DFT results

Formula	Space group	System	Theory	Remark	Result	observed
monoclinic NbWS2Te2	No. 8	-	rVV10	-	volume 23.3 Å³/atom	-
Mg2Sc2Zr	I4/mmm	-	GGA-PBEsol	-	ρ(300 K) 34.7 micro-ohm cm	-
tetragonal Sr2Cs2PAs	No. 99	-	PBEsol+D3(BJ)	-	volume 36.5 Å³/atom	-
monoclinic IrRu2CoSc2	No. 12	-	r²SCAN	-	mean separation ⟨d⟩ between ruthenium and its 6 closest neighbors 2.551 angstrom; mean separation ⟨d⟩ between cobalt and its 6 closest neighbors 2.511 angstrom	-
rhombohedral HfMgF6	No. 148	-	GGA-PBEsol	-	Voigt–Reuss–Hill shear modulus 36.33 GPa; aggregate Young's modulus Y (VRH) 89.73 GPa; elastic stiffness c11 100.5 GPa; elastic stiffness c12 18.55 GPa; elastic stiffness c13 45.29 GPa	-
hexagonal mercury monoxide	-	-	r2SCAN+D3(BJ)	doubtful: two programs disagree under rev-vdW-DF2	volume 16.2 Å³/atom	HgO (Imm2): volume = 16.13 Å³/atom (diffraction)
monoclinic MoV3	No. 12	-	PBEsol+DMFT	-	calculated bandgap 0.00 eV	-
Zn2C	P63/mmc	-	GGA-PBEsol	-	Drude plasma energy ħω_p averaged over directions 5.931 eV; ħω_p,ab 5.811 eV; intraband plasma energy for polarisation parallel to the c axis 6.165 eV; direction-averaged ρλ 10.43 10⁻¹⁶ Ω m²; resistivity–mean free path product in the basal plane 10.50 10⁻¹⁶ Ω m²; ρ × λ parallel to the c axis 10.28 10⁻¹⁶ Ω m²	-
orthorhombic Ga2Al2N2AsSb	No. 25	-	SCAN	-	density of electronic states g(E) within roughly 0.4 eV on either side of the Fermi level 0.161 states/eV per atom	-
SnSi2C	R3m	-	r²SCAN	-	calculated bandgap 0.00 eV	-
orthorhombic MoVSi	No. 46	-	HSE	-	density of electronic states g(E) within roughly 0.2 eV on either side of the Fermi level 0.491 states/eV per atom	-
monoclinic copper germanium sulphide	No. 9	[001] axis strained uniaxially by -0.8%	r²SCAN	-	unit-cell parameter a 6.418 angstrom; unit-cell edge length b 11.25 angstrom; c-axis lattice parameter 6.392 angstrom; theoretical density 4.496 g/cc; average nearest-neighbor distance ⟨dNN⟩ 2.245 angstrom; minimum first-shell distance around Cu 2.271 angstrom	Cu2GeS3 (Cc): a = 6.439, b = 11.307, c = 6.42 Å (polycrystal, powder XRD, on the paper's own axes); unstrained Cu2GeS3 (Cc): density = 4.36 g/cm³